{"formula": "Fe1 Nb1 Si1", "sg": "Pnma, No. 62", "xc": "DFT-PBE", "net spin moment [μB/atom]": 0.00}
{"formula": "Ba4 C2 Cr1 Mn1 O10", "sg": "C2, No. 5", "xc": "r2SCAN+U+rVV10", "formation energy per atom [eV atom⁻¹]": -2.49}
{"formula": "Ag1 Fe2 Li1 Te4", "sg": "Pm, No. 6", "xc": "DFT-HSE06", "calculated direct band gap [eV]": 1.28}
{"formula": "Al1 Be1 N1 O1", "sg": "P-3m1, No. 164", "xc": "DFT-r2SCAN", "shear modulus of elasticity [GPa]": 190, "Young's modulus [GPa]": 452}
{"formula": "Ti5CrSb2", "sg": "I4/mcm", "xc": "DFT-r2SCAN", "shear modulus of elasticity [GPa]": 64, "Young's modulus [GPa]": 161}
{"formula": "manganous sulfate (MnSO4)", "sg": "Cmcm, No. 63", "measured": "volume = 12.09 Å³/atom (diffraction)", "xc": "r2SCAN+U+rVV10", "cell volume per atom [Å³/atom]": 11.9}
{"formula": "Ag2 K1 P1 S4", "sg": "I-42m, No. 121", "xc": "r2SCAN+rVV10", "volumetric mass density [g/cc]": 3.89, "energy above the lowest-energy combination of other phases [meV atom⁻¹]": -27, "cohesive energy (E_coh) [eV atom⁻¹]": 3.48}
{"formula": "C1 Sc2 Sn1", "sg": "P6_3/mmc, No. 194", "xc": "DFT-r2SCAN", "formation energy per atom [eV atom⁻¹]": -0.78}
{"formula": "Cs1 I4 Lu1", "sg": "P2/c, No. 13", "xc": "HSEsol", "calculated Eg [eV]": 4.23}
{"formula": "O2 Ti1 Zr5", "sg": "C2, No. 5", "xc": "DFT-r2SCAN", "volumetric mass density [g/cc]": 6.44, "energy above the lowest-energy combination of other phases [meV atom⁻¹]": 40, "cohesive energy (E_coh) [eV atom⁻¹]": 6.34, "density of states at the Fermi energy [per eV per atom]": 0.37}
{"formula": "Ce1 Ru4 Si4", "sg": "I4/mmm, No. 139", "xc": "DFT-r2SCAN", "cell volume per atom [Å³/atom]": 14.9}
{"formula": "C5 Hf1 Ta2 W2", "sg": "R-3m, No. 166", "xc": "DFT-r2SCAN", "volumetric mass density [g/cc]": 14.67, "energy above the lowest-energy combination of other phases [meV atom⁻¹]": 96, "cohesive energy (E_coh) [eV atom⁻¹]": 8.11, "density of states at the Fermi energy [per eV per atom]": 0.21}